Simulation summary

1. Be15SnSe8S8 in Fmm2: r2SCANh calculated energy gap including spin-orbit interaction 1.36 eV, mass per unit volume 3.57 g cm⁻³, energy above the lowest-energy combination of other phases 110 meV per atom
2. Sn3Se4 in R-3m, (0001) slab: r2SCAN+rVV10 surface formation energy 0.17 J/m²
3. YAG (Y3Al5O12) in Ia-3d, start: r²SCAN: G0W0 from r2SCAN smallest direct quasiparticle gap from G0W0 on top of r2SCAN 7.42 eV, E_g,dir − E_g (G0W0 on r2SCAN) 0.00 eV [measured: band gap 6.6 eV (garnet)]
4. Ba4Au7GaF32 in P1: hybrid DFT (HSE06) calculated E_gap 4.57 eV
5. L21 Ni2VAl: DFT (PBEsol) mean E_vac for a set of vacancies 1.27 eV
6. Cu2InAlSe3S in P1: r2SCAN+rVV10 mass per unit volume 5.10 g cm⁻³, energy above the lowest-energy combination of other phases 23 meV per atom, cohesive energy (E_coh) 3.90 eV/atom
7. Ba2Zn3As2O2 in I4/mmm, (105) surface: DFT (r2SCAN) (remark: may be polar) surface formation energy 0.77 J/m²
8. TaSeS in P3m1: optB88-vdW formation enthalpy -0.96 eV/atom
9. Zr5C4O in R-3m: DFT (r2SCAN) formation enthalpy -1.39 eV/atom
10. Sc7InCr8Te8O48 in P-1: r2SCAN+U mean atomic volume 11.2 Å³ per atom
11. AgMg2AlSe4 in Pmn2_1: hybrid DFT (HSE06) calculated E_gap 3.05 eV
12. YTa2N4 in Cmcm, compare: mixture: PBEsol against the same mixture relaxed again PBEsol decomposition energy ΔE_decomp (compound minus competing-phase mixture) -112 meV per atom
13. RbLiZn2O3 in P4_2/mnm, (210) slab: r2SCAN+rVV10 surface formation energy 0.98 J/m²
14. monoclinic AlNbO4 in C2/m: DD-r2SCANH with spin-orbit coupling calculated E_gap 6.26 eV
15. Y5Ge4 in Cmce, (001) slab: DFT (r2SCAN) surface formation energy 1.10 J/m²
16. Pd5Sn7 in C2: DFT (r2SCAN) mean atomic volume 21.4 Å³ per atom
17. Mo3N2 in R-3m, (10-11) slab: r2SCAN+rVV10 surface formation energy 3.03 J/m²
18. jadeite (NaAlSi2O6) in C2/c: r2SCAN+rVV10 formation enthalpy -3.06 eV/atom [measured: formation enthalpy -3030 kJ/mol (powder, 298.15 K, evaluated HF and molten-salt solution calorimetry)]
19. Ag2InGaS4 in I-4: DFT (r2SCAN) mean atomic volume 23.1 Å³ per atom
20. Cs2LiSbCl6 in Fm-3m: r2SCAN+rVV10 calculated E_gap 3.23 eV
21. Cu2B2Te3Se in C2: hybrid DFT (HSE06) calculated E_gap 1.84 eV
22. alpha-PbO: r2SCAN+rVV10 mean atomic volume 19.8 Å³ per atom [measured: volume 19.83 Å³/atom (295 K, diffraction)]
23. Sr3GaN3 in P63/m, gap: HSE06, wavelength: 589, thickness: 500: r2SCAN with independent particles and HSE06's gap variation of the optical absorption onset with polarisation 0.51 eV, absorption coefficient at 589 nm 5.46 per μm, theoretical maximum solar cell efficiency for a film 500 nm thick 21.6 %, independent-particle electronic dielectric constant 5.83
24. Al2Si2O7 in C2/c, neutral O vacancy: hybrid DFT (HSE06) change in total cell magnetization due to one vacancy 0.00 μ_B